compound; symmetry; case; theory; volume [Å³/atom]; observed
Cu3Te; Pm-3m; -; r2SCAN; 14.9; -
Cu2SnTe3; Imm2; -; HSE06; 29.0; -
Ge5SSe2Te2; R3m, No. 160; -; PBEsol; 23.0; -
Nb2SrBa2O8; R-3m, No. 166; -; vdW-DF3-opt2; 16.9; -
Nd2BiO2; I4/mmm; -; PBEsol; 21.0; -
Mg2Zn3Se4Te; R3m; -; PBEsol; 25.0; -
Sc2AgGa3; Pmm2; -; r2SCAN; 18.0; -
ZnCdMg2Te4; P-4m2, No. 115; at p = 6 GPa; rSCAN; 29.3; -
germanium oxide; Pna21, No. 33; ε_[100] = -0.5%, uniaxial; PBEsol; 15.5; unstrained GeO2 (P42/mnm): volume 9.21 Å³/atom (diffraction)
AlTaTi6C4; P-6m2, No. 187; -; HSE06; 12.7; -
Zn2MgSrGe2; P-3m1, No. 164; ε_biax = -0.8% in the (0001) plane; SOGGA; 19.8; -
Y4FeRuNi2; I4/mmm; -; PET-OMat-S (machine-learned potential); 19.2; -
Cd5Hg3S5Se3; P3m1, No. 156; -; PET-MAD-S 1.6 (machine-learned potential); 26.9; -
IrY2Si; Amm2, No. 38; ε_[001] = -1%, uniaxial; r²SCAN+SOC; 21.9; -
Y2NBi; P4/nmm; +2% biaxial strain in the (110) plane; HSE12+SOC; 24.0; -
BiAl2SbTe4; P2/m, No. 10; at p = 2 GPa; TM; 25.8; -